{"compound": "ScCl3", "space_group": "R-3", "system": "(0001) in-plane biaxial strain of +3%", "method": "PBE+D3(BJ)", "remark": "without LO-TO splitting", "ω_max(Γ) [cm-1]": 333}
{"compound": "Ga2GeSiO7", "space_group": "Cm", "method": "MACE-MPA-0 (machine-learned potential)", "lowest zone-centre optic mode frequency (negative when imaginary) [cm-1]": -34.74}
{"compound": "AgYOTe", "space_group": "P3m1", "method": "DFT-PBE", "atomic volume [Å3/atom]": 23.5}
{"compound": "SnSi3Ge4", "space_group": "P-43m", "method": "DFT-PBE", "atomic volume [Å3/atom]": 23.9}
{"compound": "BiRu3Hf3As2", "space_group": "P3", "system": "(0001) in-plane biaxial strain of +3%", "method": "MACE-MPA-0 (machine-learned potential)", "atomic volume [Å3/atom]": 17.9}
{"compound": "ordered Cd0.25Zn0.75O", "space_group": "Cm", "method": "SevenNet-l3i5 (machine-learned potential)", "remark": "without LO-TO splitting", "ω_max(Γ) [cm-1]": 512}
{"compound": "Zn5CoO6", "space_group": "Cm", "method": "rigid-ion Morse (force field)", "remark": "not the ground state", "lowest zone-centre optic mode frequency (negative when imaginary) [cm-1]": 96.53}
{"compound": "CrCoKF6", "space_group": "C2/c", "method": "PBE+U", "maximum spin magnetic moment on a single atom [μB]": 2.910}
{"compound": "AlBiSe3", "space_group": "R3c", "method": "DFT (r2SCAN)", "harmonic mean of the directional hole effective masses [m_0]": 0.470}
{"compound": "InCu3NiCo3", "space_group": "P-6m2", "method": "DFT-PBEsol", "atomic volume [Å3/atom]": 12.0}
{"compound": "HfCr2CN2", "space_group": "I4/mmm", "method": "PET-OMat-S (machine-learned potential)", "remark": "not the ground state", "atomic volume [Å3/atom]": 10.4}
{"compound": "WHfO4", "space_group": "Pc", "system": "(010) in-plane biaxial strain of -0.8%", "method": "DFT-PBE", "N(E) within ~0.4 eV of EF [states/eV per atom]": 0.355, "energy relative to the unstrained structure [meV/atom]": 1.688, "mean in-plane stress σ∥ (positive = tensile) [GPa]": -2.837}
{"compound": "InAu3Sb", "space_group": "P2/m", "system": "uniaxially strained by -1.5% along [001]", "method": "DFT-PBEsol", "atomic volume [Å3/atom]": 21.5}
{"compound": "tetragonal perovskite TiBaO3", "system": "(001) in-plane biaxial strain of -2%", "expt.": "unstrained TiBaO3 (P4mm): a = 4, c = 4.017 Å (diffraction), density = 6.02 g/cm³ (300 K)", "method": "DFT-PBEsol", "cell parameter a [Å]": 3.880, "lattice parameter c [Å]": 4.160, "mass density [g/cm^3]": 6.182, "avg. NN distance rNN [Å]": 2.062, "shortest bond length from Ti to its first coordination sphere [Å]": 1.830, "longest Ti bond length in the first coordination shell [Å]": 2.330}
{"compound": "HgCd6Te7", "space_group": "R3m", "method": "DFT (LDA)", "atomic volume [Å3/atom]": 33.3}
{"compound": "lacunar spinel V4GaSe8", "space_group": "F-43m", "method": "SCAN", "N(E) within ~0.4 eV of EF [states/eV per atom]": 0.444, "spin polarization near the Fermi level [%]": 26.99, "maximum spin magnetic moment on a single atom [μB]": 1.421}